DFT results

1. MoNbSe4 (#51), P = 2 GPa: GFN1-xTB (tight binding) density of states within about 0.4 eV of the Fermi level 0.547 states/eV per atom
2. Fe4ZrSr (#216), P = 12 GPa: revPBE net moment 0.98 μB/atom
3. Si6C5Ge (#8), ε_[001] = +0.8%, uniaxial: LDA density of states within about 0.4 eV of the Fermi level 0.084 states/eV per atom
4. bromargyrite (AgBr), +0.5% (111) biaxial strain: AM05 volume 23.5 Å³/atom; vs observed: unstrained AgBr (Fm-3m): volume = 24.04 Å³/atom (diffraction)
5. Se (#55): PBE+D3(BJ) volume 22.2 Å³/atom; vs observed: Se (P21/c): volume = 30.28 Å³/atom (diffraction)
6. Al2CuNi (#10), +1% (001) biaxial strain: WC density of states within about 0.2 eV of the Fermi level 0.369 states/eV per atom, mean Fermi velocity 6.602 10⁵ m/s
7. TiCu (P63/mmc): SevenNet-l3i5 (machine-learned potential) elastic constant C11 105.0 GPa, elastic constant C12 121.9 GPa, elastic constant C13 83.52 GPa, elastic constant C33 160.8 GPa, elastic constant C44 32.93 GPa
8. ordered Cd0.5Zn0.5S (#156), -2.4% (0001) biaxial strain: PBEsol volume 21.6 Å³/atom
9. Ru2Pb2N3F3 (#42): PBE density 6.561 g/cm³, lattice constant c 7.291 Å
10. Ru (#229): GFN1-xTB (tight binding) energy relative to the hcp structure 561.0 meV/atom
11. full-Heusler NbFe2Al (Fm-3m): PBE density 7.456 g/cm³, mean distance to the nearest neighbour 2.559 Å, lattice constant a 5.909 Å, mean distance from the Nb site to its 8 nearest neighbours 2.559 Å
12. Sn2GeSi (P-4m2): r2SCAN energy of formation 0.09 eV/atom
13. ordered Sr2Hg0.5Cd0.5Ge (#166), P = 2 GPa: PBEsol change in volume -4.791 %
14. NiCoRu2 (#10), with the lattice vectors of Fe2CoNi: r2SCAN net moment 0.42 μB/atom
15. BiSb (#225): PET-MAD-S 1.6 (machine-learned potential) energy relative to the R3m structure 63.29 meV/atom
16. AlYO3 (#74): r2SCAN energy of formation -3.62 eV/atom; vs observed: AlYO3 (perovskite, Pnma): formation enthalpy = -1813.4 kJ/mol (298 K)
17. S (#154), +1.5% (0001) biaxial strain: PBEsol+D3 mean electron mass 0.51 m_e
18. ordered Sc3Mg0.5Cd0.5C (#225): PBEsol density of states within about 0.2 eV of the Fermi level 1.360 states/eV per atom
19. Hf2Zr3O10 (I4/mmm), +3.6% biaxial strain in the (001) plane: MACE-MPA-0 (machine-learned potential) volume 11.9 Å³/atom
20. BeCd2SSe2 (#119): PBE elastic Debye temperature 249.5 K
21. MoNbTa2P4 (#156): PET-OMat-S (machine-learned potential) elastic constant C44 183.9 GPa, Poisson's ratio (Hill average) 0.237, longitudinal speed of sound in a polycrystal 6.344 km/s, transverse speed of sound in a polycrystal 3.723 km/s, elastic Debye temperature 491.6 K
22. SnF4 (#139): GW (G₀W₀@PBE) calculated smallest direct gap 6.708 eV
23. NbTaO5 (#10), -1.5% biaxial (010) strain at constant perpendicular cell length: PBEsol mean distance to the nearest neighbour 1.938 Å, shortest distance from Ta to its first shell of neighbours 1.917 Å, longest distance from Ta to its first shell of neighbours 2.033 Å
24. ZnCoO2 (#166): PBEsol density of states within about 0.2 eV of the Fermi level 0.664 states/eV per atom, mean Fermi velocity 1.384 10⁵ m/s, spin polarisation near the Fermi level -99.47 %, largest spin moment on one atom 2.546 μB